Calculated properties

formula, space group, functional, remark, result, experimental value
CaSiN2, Pbca, MS2, -, lattice constant a 5.108 angstrom; b 10.172 angstrom; unit cell dimension c 14.817 angstrom, "a = 5.123, b = 10.207, c = 14.823 Å (150 K, diffraction, on the paper's own axes)"
orthorhombic samarium chromite, -, PBE+D3, -, lattice constant a 5.538 angstrom; b 7.631 angstrom; unit cell dimension c 5.330 angstrom, "a = 3.86 Å (perovskite, pseudocubic cell, on the paper's own axes)"
Heusler Ni₂HfSn, -, RPBE, -, formation enthalpy -0.45 eV per atom, -
K₂Si₂O₅ (potassium disilicate), #9, BLYP, it relaxed far from the starting structure, lattice constant a 17.048 angstrom; b 11.505 angstrom; unit cell dimension c 10.217 angstrom; unit cell parameter beta 116.92 degrees, -
cubic barium stannate, #221, revPBE, -, calculated E_g 0.30 eV, band gap = 3.1 eV (perovskite)
fcc Ca, Fm-3m, BLYP, -, atomic volume 42.5 Å³/atom, "volume = 43.63 Å³/atom (299 K, diffraction)"
tetragonal spinel zinc manganite, -, r2SCAN+rVV10, -, atomic volume 10.6 Å³/atom, volume = 10.80 Å³/atom (diffraction)
monoclinic sodium nickel oxide, -, "r2SCAN+U, Reuss's bound at 300 K", -, bulk modulus B 113 GPa, "bulk modulus = 119.6 GPa (monoclinic Jahn-Teller distorted layered, 290 K, high-pressure neutron powder diffraction)"